{"compound": "NbSSe", "space_group": "R3m", "system": "sheet, layer count 3", "method": "PBE+D3(BJ)", "mean nearest-neighbour distance [angstrom]": 2.506, "distance between the outermost atomic planes [angstrom]": 15.36, "average interlayer spacing [angstrom]": 6.058}
{"compound": "LiPbOI", "space_group": "C2/m", "method": "DFT-PBE", "lattice parameter along the a axis [angstrom]": 14.44, "unit-cell parameter b [angstrom]": 4.093, "unit cell dimension c [angstrom]": 8.606, "volumetric mass density [g/cm^3]": 5.639, "mean nearest-neighbour distance [angstrom]": 2.178, "angle between the a and c axes of the conventional cell [degrees]": 124.2}
{"compound": "hcp Sc", "space_group": "P63/mmc", "system": "(10-10) surface, 14.4 Å film", "method": "r2SCAN+rVV10", "DOS near EF (about ±0.2 eV) [states/eV per atom]": 1.752}
{"compound": "hexagonal GaP", "system": "(11-20) slab, film thickness 5.8 Å", "method": "WC", "ionization potential [eV]": 5.66, "observed": "GaP (F-43m): ionisation energy 5.86 eV"}
{"compound": "GeSb2Te4", "space_group": "R-3m", "system": "neutral Te vacancy (V_{Te}) (next to 3 Ge and 3 Te), 28-atom supercell, elemental reference states", "method": "DFT-PBE", "remark": "doubtful: it includes the strain energy of another functional's geometry", "formation energy E_f [eV]": 0.72}
{"compound": "Pd2GeSi", "space_group": "Pmn2_1", "system": "(100) slab, film thickness 5.2 Å", "method": "DFT (r2SCAN)", "DOS near EF (about ±0.2 eV) [states/eV per atom]": 0.369}
{"compound": "Sn4S3Se", "space_group": "Pm", "system": "sheet, 1 ML", "method": "rev-vdW-DF2", "remark": "doubtful", "E_vac − E_CBM [eV]": 3.52}
{"compound": "Sc2InAlO6", "space_group": "R3", "system": "Ce replacing Sc (Ce_{Sc}) (site 1 of 2), 1 out of 8", "method": "DFT (r2SCAN)", "total magnetization of the cell [μB]": 1, "maximum atom-resolved spin moment [μB]": 0.907}
{"compound": "quartz-type GaAsO4", "method": "DFT (r2SCAN)", "volumetric mass density [g/cm^3]": 4.199, "lattice parameter along the a axis [angstrom]": 4.999, "unit cell dimension c [angstrom]": 11.44, "observed": "density 4.2 g/cm³ (hexagonal, calculated from X-ray cell), a = 5 Å (low quartz type)"}
{"compound": "MnS2", "space_group": "P-1", "system": "sheet, 1 ML", "method": "DFT (LDA)", "E_vac − E_CBM [eV]": 5.18}
{"compound": "In2GaAl3N6", "space_group": "Cm", "system": "C replacing N (C_{N}) (next to 3 Al and 1 In), 1 out of 18", "method": "HSE06@PBE", "calculated maximum bandgap in the neighbourhood of the Fermi energy [eV]": 1.514, "total magnetization of the cell [μB]": 1, "maximum atom-resolved spin moment [μB]": 0.160}
{"compound": "MgZn2O3", "space_group": "R3", "method": "HSE06@PBE", "calculated maximum bandgap in the neighbourhood of the Fermi energy [eV]": 3.323, "calculated energy gap between occupied and unoccupied states [eV]": 3.323, "observed": "MgZn2O3 (alloy, P63mc): band gap 3.99 eV (film, optical transmission)"}